{"formula": "tetragonal Rb₂PbF₂I₄", "sg": "I4/mmm, no. 139", "xc": "HSE06 hybrid DFT", "theoretical smallest direct gap [eV]": 1.296, "hole mass (harmonic mean over directions) [m_e]": 0.837}
{"formula": "Ba2CaScTi2O9", "sg": "P-3m1", "xc": "HSE06 hybrid DFT", "formation energy [eV/atom]": -3.07}
{"formula": "tetragonal CaRu₂BPb₂", "sg": "P4/mmm, no. 123", "xc": "HSE06 hybrid DFT", "theoretical band gap [eV]": 0.00}
{"formula": "tetragonal LaCoAs", "sg": "I4₁md, no. 109", "case": "in the LaPtAs lattice", "xc": "DFT (PBEsol)", "magnetic moment [μB/atom]": 0.17}
{"formula": "rhombohedral EuHg", "sg": "R-3m, no. 166", "xc": "DFT (PBEsol)", "bulk modulus [GPa]": 31}
{"formula": "monoclinic CsTiSe₂", "sg": "C2/c, no. 15", "case": "-1% (100) biaxial strain", "xc": "LAK", "theoretical band gap [eV]": 1.13}
{"formula": "monoclinic Ni₇PdAl₄", "sg": "Pm, no. 6", "xc": "rMS-RPBEl", "density of states within about 0.4 eV of the Fermi level [states/eV per atom]": 0.589}
{"formula": "orthorhombic LaTiAgN", "sg": "Cmcm, no. 63", "xc": "OFR2", "remark": "doubtful: it includes the strain energy of another functional's geometry", "formation energy [eV/atom]": -1.03}
{"formula": "SnY4S7", "sg": "P-3m1", "case": "at 1 GPa", "xc": "r2SCAN+rVV10", "lattice constant a [Å]": 3.998, "lattice constant c [Å]": 21.32, "density [g/cm³]": 3.932, "mean distance to the nearest neighbour [Å]": 2.706, "shortest distance from S to its first shell of neighbours [Å]": 2.610, "longest distance from S to its first shell of neighbours [Å]": 2.911}
{"formula": "tetragonal CdPb₄S₅", "sg": "I4/mmm, no. 139", "xc": "MACE-MPA-0 (machine-learned potential)", "elastic constant C44 [GPa]": 10.61, "Poisson's ratio (Hill average)": 0.282, "longitudinal speed of sound in a polycrystal [km/s]": 3.106, "transverse speed of sound in a polycrystal [km/s]": 1.711, "elastic Debye temperature [K]": 191.0}
{"formula": "orthorhombic Hf₃NbCN₃", "sg": "Amm2, no. 38", "case": "-0.5% (001) biaxial strain", "xc": "vdW-DF-cx", "density of states within about 0.2 eV of the Fermi level [states/eV per atom]": 0.294}
{"formula": "triclinic C₄H₆N₂Te₄", "sg": "P-1, no. 2", "case": "under 1 GPa", "xc": "r2SCAN+D3(BJ)", "volume [Å³/atom]": 15.2}
{"formula": "ZnGeO3", "sg": "Amm2", "xc": "DFT-LDA", "formation energy [eV/atom]": -1.70}
{"formula": "hexagonal AsSb", "sg": "P6₃/mmc, no. 194", "xc": "r2SCAN+rVV10", "formation energy [eV/atom]": 0.16}
{"formula": "Ba2TlNbO6", "sg": "R-3", "case": "-0.8% uniaxial strain along [0001]", "xc": "DFT-LDA", "electron effective mass [m_e]": 0.35}
{"formula": "ScP", "sg": "P63/mmc", "case": "started as NiAs type", "xc": "DFT (PBEsol)", "volume [Å³/atom]": 18.8, "measured": "ScP (Fm-3m): volume = 18.74 Å³/atom (diffraction)"}
{"formula": "tetragonal ordered InAs₀.₂₅Sb₀.₇₅", "sg": "I-42m, no. 121", "xc": "HSE06 hybrid DFT", "theoretical band gap [eV]": 0.26}
{"formula": "Sr2ZrSnO6", "sg": "Pmm2", "xc": "DFT (PBEsol)", "volume [Å³/atom]": 13.8}
{"formula": "trigonal Ta₄W₅", "sg": "P-3m1, no. 164", "xc": "r2SCAN meta-GGA", "bulk modulus [GPa]": 265}
{"formula": "orthorhombic Sc₂PSe", "sg": "Pmmn, no. 59", "xc": "r2SCAN+SOC", "density of states within about 0.2 eV of the Fermi level [states/eV per atom]": 0.331}
{"formula": "orthorhombic LaSc₂Si₄", "sg": "Immm, no. 71", "case": "-1% (001) biaxial strain", "xc": "DFT (PBEsol)", "density of states within about 0.2 eV of the Fermi level [states/eV per atom]": 0.429, "energy relative to the unstrained cell [meV/atom]": 2.869, "mean in-plane stress, positive in tension [GPa]": -2.390}
{"formula": "NiAs-type magnesium telluride", "xc": "DFT-LDA", "electron effective mass [m_e]": 0.28}
{"formula": "Cs2CeI6", "sg": "P-3m1", "xc": "M06-SX", "theoretical band gap [eV]": 2.19}
{"formula": "CaGe2S3", "sg": "I4/mmm", "xc": "r2SCAN meta-GGA", "hole mass (harmonic mean over directions) [m_e]": 0.099}